Computed values

- In3Sb2As (I4/mmm), +1.6% strain applied along the [110] axis: r²SCAN unit-cell edge length a 4.250 Å, c 17.84 Å, density 6.831 g/cm3, mean distance to the closest neighbouring atom 2.896 Å, shortest In–X distance (X in the first shell) 2.811 Å, d_max from In to its first coordination shell 3.120 Å
- K2SrTa2O7 (I4/mmm), -2% strain applied along the [110] axis: HSE06 unit-cell edge length a 3.951 Å, c 21.96 Å, density 6.199 g/cm3, mean distance to the closest neighbouring atom 2.143 Å, shortest O–X distance (X in the first shell) 1.849 Å, d_max from O to its first coordination shell 2.113 Å [experiment: unstrained K2SrTa2O7 (I4/mmm): a = 3.986, c = 21.785 Å (powder X-ray diffraction)]
- InGa2BSb4 (R3m), P = 2 GPa: r²SCAN unit-cell edge length a 4.206 Å, c 41.90 Å, density 5.838 g/cm3, mean distance to the closest neighbouring atom 2.519 Å, shortest In–X distance (X in the first shell) 2.711 Å, d_max from In to its first coordination shell 2.775 Å
- SnSiGe2 (Pmc21): r²SCAN unit-cell edge length a 4.089 Å, b-axis lattice constant 7.124 Å, c 6.780 Å, density 4.910 g/cm3, mean distance to the closest neighbouring atom 2.460 Å
- B6PBi3Sb2 (P3m1), +2.4% strain applied along the [1-100] axis: r²SCAN unit-cell edge length a 3.787 Å, c 18.20 Å, density 7.203 g/cm3, mean distance to the closest neighbouring atom 2.235 Å, shortest Sb–X distance (X in the first shell) 2.281 Å, d_max from Sb to its first coordination shell 2.312 Å
- RbZnCdBO3Cl2 (R3), P = 0.5 GPa: HSE06 unit-cell edge length a 5.113 Å, c 28.03 Å, density 3.085 g/cm3, mean distance to the closest neighbouring atom 1.960 Å, average Rb-site bond length (6 nearest neighbors) 3.306 Å
- Ti3Cu (Pm-3m): GGA-PBEsol unit-cell edge length a 3.916 Å, density 5.727 g/cm3, mean distance to the closest neighbouring atom 2.769 Å, shortest Ti–X distance (X in the first shell) 2.769 Å, d_max from Ti to its first coordination shell 2.769 Å
- GaSbSe (Cm), P = 1 GPa: r2SCAN+rVV10 unit-cell edge length a 15.27 Å, b-axis lattice constant 3.882 Å, c 6.248 Å, density 5.293 g/cm3, mean distance to the closest neighbouring atom 2.503 Å, shortest Se–X distance (X in the first shell) 2.436 Å
- SrCaZnP2 (Cmc21): HSE06 unit-cell edge length a 4.156 Å, b-axis lattice constant 16.21 Å, c 6.971 Å, density 3.608 g/cm3, mean distance to the closest neighbouring atom 2.673 Å, shortest P–X distance (X in the first shell) 2.454 Å
- LiNbO3-type lithium metatantalate: GGA-PBEsol unit-cell edge length a 5.144 Å, c 13.78 Å, density 7.442 g/cm3, mean distance to the closest neighbouring atom 1.945 Å [experiment: a = 5.15, c = 13.77 Å (hexagonal, single crystal), density = 7.451 g/cm³ (trigonal, 293 K)]
- MnCo2Ni9 (P4/mmm), P = 4 GPa: r²SCAN unit-cell edge length a 3.468 Å, c 10.59 Å, density 9.136 g/cm3, mean distance to the closest neighbouring atom 2.449 Å, average Mn-site bond length (12 nearest neighbors) 2.489 Å
- Na5AgAs2S8 (Pm), -0.75% strain applied along the [010] axis: r²SCAN unit-cell edge length a 6.839 Å, b-axis lattice constant 8.036 Å, c 7.459 Å, density 2.549 g/cm3, mean distance to the closest neighbouring atom 2.363 Å, shortest Na–X distance (X in the first shell) 2.674 Å